Simulation summary

infinite-layer CuCaO2, at 10 GPa
functional: PBEsol
unit-cell parameter a: 3.761 Å
c-axis length: 3.025 Å
crystal density: 5.263 g/cm³
mean distance to the closest neighbouring atom: 2.014 Å
shortest Ca–X distance (X in the first shell): 2.413 Å
first-shell Ca bond distance (max.): 2.413 Å
experiment: CuCaO2 (P4/mmm) at ambient pressure: a = 3.853, c = 3.177 Å (powder)

WC-type NbN, at 1.5 GPa
functional: PBEsol
unit-cell parameter a: 2.930 Å
c-axis length: 2.853 Å
crystal density: 8.368 g/cm³
mean distance to the closest neighbouring atom: 2.213 Å
shortest Nb–X distance (X in the first shell): 2.213 Å
first-shell Nb bond distance (max.): 2.213 Å
experiment: NbN (WC type, P-6m2) at ambient pressure: a = 2.95, c = 2.772 Å (N-deficient, NbN0.80-NbN0.90); NbN (phase not stated) at ambient pressure: density = 8.4 g/cm³ (298 K)

B11 AgZr, +3.6% uniaxial strain along [110]
functional: PBEsol
unit-cell parameter a: 3.508 Å
c-axis length: 6.402 Å
crystal density: 8.399 g/cm³
mean distance to the closest neighbouring atom: 2.863 Å
shortest Zr–X distance (X in the first shell): 2.879 Å
first-shell Zr bond distance (max.): 3.508 Å
experiment: unstrained AgZr (TiCu type (B11), P4/nmm): a = 3.47 Å

AlIn2N3 [P-3m1]
functional: PBEsol
unit-cell parameter a: 3.143 Å
c-axis length: 7.782 Å
crystal density: 7.447 g/cm³
mean distance to the closest neighbouring atom: 2.199 Å

fluorite-type LuH2, at 4 GPa
functional: PBEsol
unit-cell parameter a: 4.896 Å
crystal density: 10.02 g/cm³
mean distance to the closest neighbouring atom: 2.120 Å
shortest Lu–X distance (X in the first shell): 2.120 Å
first-shell Lu bond distance (max.): 2.120 Å
volumetric change: -3.715 %
experiment: LuH2 (fluorite type, Fm-3m) at ambient pressure: a = 5.033 Å; LuH2 (fluorite, Fm-3m) at ambient pressure: density = 9.22 g/cm³

InN, +4.5% biaxial strain in the (0001) plane
functional: PBEsol
unit-cell parameter a: 3.690 Å
c-axis length: 5.483 Å
crystal density: 6.617 g/cm³
mean distance to the closest neighbouring atom: 2.180 Å
shortest In–X distance (X in the first shell): 2.180 Å
first-shell In bond distance (max.): 2.203 Å
experiment: InN (hexagonal, P63mc): a = 3.548 Å (unstrained); unstrained InN (hexagonal, P63mc): density = 6.88 g/cm³ (298 K)

alpha-Zr, +1% biaxial strain in the (0001) plane
functional: PBEsol
unit-cell parameter a: 3.213 Å
c-axis length: 5.081 Å
crystal density: 6.668 g/cm³
mean distance to the closest neighbouring atom: 3.146 Å
shortest Zr–X distance (X in the first shell): 3.146 Å
first-shell Zr bond distance (max.): 3.213 Å
experiment: unstrained Zr (hexagonal, P63/mmc): a = 3.23 Å; unstrained Zr (α, hcp, P63/mmc): density = 6.52 g/cm³ (293 K)

B2 CuPd [Pm-3m], at 5 GPa
functional: PBEsol
unit-cell parameter a: 2.937 Å
crystal density: 11.14 g/cm³
mean distance to the closest neighbouring atom: 2.543 Å
shortest Cu–X distance (X in the first shell): 2.543 Å
first-shell Cu bond distance (max.): 2.543 Å
volumetric change: -2.494 %
experiment: CuPd (CsCl type, Pm-3m) at ambient pressure: a = 2.988 Å